Simulation summary

1. β′-AgZn (space group Pm-3m), +2.25% uniaxial strain along [110]: DFT-PBEsol (remark: doubtful: the k-mesh, or the interpolation on it, may be too coarse) elastic strain energy -1.334 meV/atom, σ_uniaxial (tensile > 0) 1.004 GPa
2. Ge2PbC3, sheet, +2.4% biaxial strain in its plane: RPBE (remark: doubtful) electron work function 4.0 eV
3. AgCo2Cu (space group #187), fixed Co2AgAl cell: optB88-vdW electronic density of states near the Fermi level (within about 0.2 eV) 1.147 states/eV per atom, ⟨v_F⟩ 2.751 10⁵ m/s, spin polarisation near the Fermi level -72.70 %, largest atomic spin magnetic moment 1.636 μB
4. GeSi (space group #164): DFT (LDA) elastic constant C44 47.31 GPa
5. CrS2 (space group #164), under biaxial strain of +0.8% in the (0001) plane: rev-vdW-DF2 theoretical bandgap 0.0 eV
6. beta-GaTe: PBE+D3(BJ) compression modulus 27 GPa; vs measured: GaTe (C2/m): bulk modulus 36.1 GPa (high-pressure diffraction)
7. CN3Ta4 (space group #166), pressure: 2.5 GPa: DFT-PBEsol electronic density of states near the Fermi level (within about 0.2 eV) 0.358 states/eV per atom
8. MoW7 (space group #115), +0.8% uniaxial strain parallel to [001]: DFT-PBEsol electronic density of states near the Fermi level (within about 0.2 eV) 0.330 states/eV per atom